According to PBE, barium silver arsenide (BaAgAs) (space group P6_3/mmc) has a cell volume per atom of 28 Å3/atom. Experiment gives it a volume of 27.32 Å³/atom (diffraction).
At the LDA level, manganese copper zinc nitride (Mn6CuZnN2) (space group P4/mmm) (remark: doubtful) shows a D(E) averaged from about 0.2 eV below to about 0.2 eV above EF of 1.231 states/eV per atom and a largest local magnetic moment (spin contribution) of 1.054 Bohr magnetons.
According to r²SCAN, cesium lead copper bromide (Cs2PbCuBr6) (space group Fm-3m) has a cell volume per atom of 34 Å3/atom.
At the LDA level, a two-dimensional structure of Mo3 S1 Se3 Te2 (in-plane strain: +0.5%, biaxial) (remark: doubtful) shows an IP of 5.4 eV.
According to vdW-DF-C09, CsO (cesium peroxide) (space group Immm) ((100) biaxial strain, ε = +2%) has a calculated band gap Eg of 2.0 eV.
According to PBEsol, a two-dimensional structure of zirconium tin selenide (ZrSnSe4) (in-plane strain: +1%, biaxial) has an average nearest-neighbor distance ⟨dNN⟩ of 2.689 Å, a thickness between the outermost atoms of 3.166 Å, a shortest Se–neighbor distance in the first coordination shell of 2.677 Å and a maximum distance from Se to its first-shell neighbors of 2.787 Å.
According to PBEsol, N1 O1 Ta1 (space group C2/m) ((001) in-plane biaxial strain of +1.6%, no out-of-plane cell relaxation) has a ΔE vs. the undeformed cell of 11.37 meV/atom and an average in-plane stress (tensile positive) of 8.500 GPa.
According to LDA (VWN), the Cd-La-Pd compound CdLaPd (space group P-62m) has a D(E) averaged from about 0.2 eV below to about 0.2 eV above EF of 0.678 states/eV per atom.
According to PBE0@PBE, Ge3 N8 Si3 (space group R3) ((0001) biaxial strain, ε = -1.5%) has a calculated minimum direct energy gap of 5.655 eV.
At the HSE03 level, ScPS4 (space group I-4) shows a calculated minimum direct energy gap of 2.417 eV.
At the PBE level, InAlPSb (space group Pmm2) (+2% biaxial strain in the (001) plane, other dimensions held) shows an average nearest-neighbor distance ⟨dNN⟩ of 2.584 Å, a shortest Sb–neighbor distance in the first coordination shell of 2.689 Å and a maximum distance from Sb to its first-shell neighbors of 2.821 Å.
At the r²SCAN+D3(BJ) level, Mo3 S6 Se2 W1 (space group Pmm2) (shear strain of +2.4% between the [100] and [001] directions) shows an average nearest-neighbor distance ⟨dNN⟩ of 2.414 Å, a shortest Mo–neighbor distance in the first coordination shell of 2.391 Å and a maximum distance from Mo to its first-shell neighbors of 2.522 Å.